Simulation summary

PBE+D3 gives YAG (Al₅Y₃O₁₂) an εs of 11.8. In the lab, it shows a static permittivity of 10.6 (garnet, single crystal, microwave frequency).

rVV10 gives cubic Rb₂TeBr₆ an a of 10.764 Å. When Rb2TeBr6 (Fm-3m) is measured, a = 10.774 Å (synchrotron powder X-ray diffraction).

r²SCAN gives ilmenite NiTiO3 (R-3) an average volume per atom of 10.0 Å³/atom. In experiments on it, the volume is 10.11 Å³/atom (diffraction).

optB88-vdW predicts that ceria (CeO₂) has an elastic constant C33 of 333 GPa, an elastic constant C44 of 53.6 GPa and an elastic constant C66 of 53.6 GPa. In the lab, it shows a C44 of 60 GPa (Brillouin scattering).

OFR2 predicts that olivine-type Mg₂GeSe₄ has an average volume per atom of 23.3 Å³/atom.

MACE-MPA-0 (a learned potential that was trained on PBE), at its own relaxed structure and not DFT's predicts that CsCl-type CoZr has an average volume per atom of 16.3 Å³/atom. Experiment gives CoZr (Pm-3m) a volume of 16.29 Å³/atom (diffraction).

PBE+D3 predicts that Sn₇Ru₃ (Im3̄m, #229) has an a of 9.369 Å. In experiments on it, a = 9.351 Å (Ir3Sn7 type (D8f)).

B3LYP gives Al₂Be₃Si₆O₁₈ beryl a G (polycrystalline average) of 79.0 GPa, a polycrystalline Young's modulus E of 207 GPa, an isotropic Poisson ratio ν of 0.309, an elastic constant C11 of 308 GPa, an elastic constant C12 of 128 GPa and an elastic constant C13 of 118 GPa. Experimentally, it has a shear modulus of 79.2 GPa (beryl, single crystal, 298 K), a Poisson's ratio of 0.309 (beryl, single crystal, 298 K, sample of density 2.698 g/cm3, Hill average from single-crystal elastic constants, ultrasonic pulse), a C11 of 297.1 GPa (beryl), a C12 of 128.9 GPa (hexagonal, single crystal, 298 K) and a C13 of 118.5 GPa (hexagonal, single crystal, 298 K).

optB86b-vdW gives face-centered cubic Ni a longitudinal velocity of sound of 6.17 km/s, a transverse sound velocity vt of 3.31 km/s and a θD of 496 K. Measurements on it find a longitudinal speed of sound of 5630 m/s (from measured elastic properties), a transverse speed of sound of 3 km/s (isotropic) and a Debye temperature of 450 K (face-centered cubic, calorimetric, low-temperature specific heat).

r²SCAN predicts that chalcopyrite CdSnAs2 (I-42d) has a calculated bandgap of 0.00 eV. Measurements on it find a band gap of 0.26 eV (chalcopyrite).

r2SCAN+D4 gives thenardite (Na₂SO₄) (Fddd, #70) an εs of 5.2. Measurements on it find a static permittivity of 7.9 (298 K).

SCAN gives monoclinic KClO₃ a ΔHf of -0.82 eV/atom. As measured, KClO3 (P21/m) has a formation enthalpy of -397.7 kJ/mol (298.15 K, National Bureau of Standards evaluation of thermochemical measurements).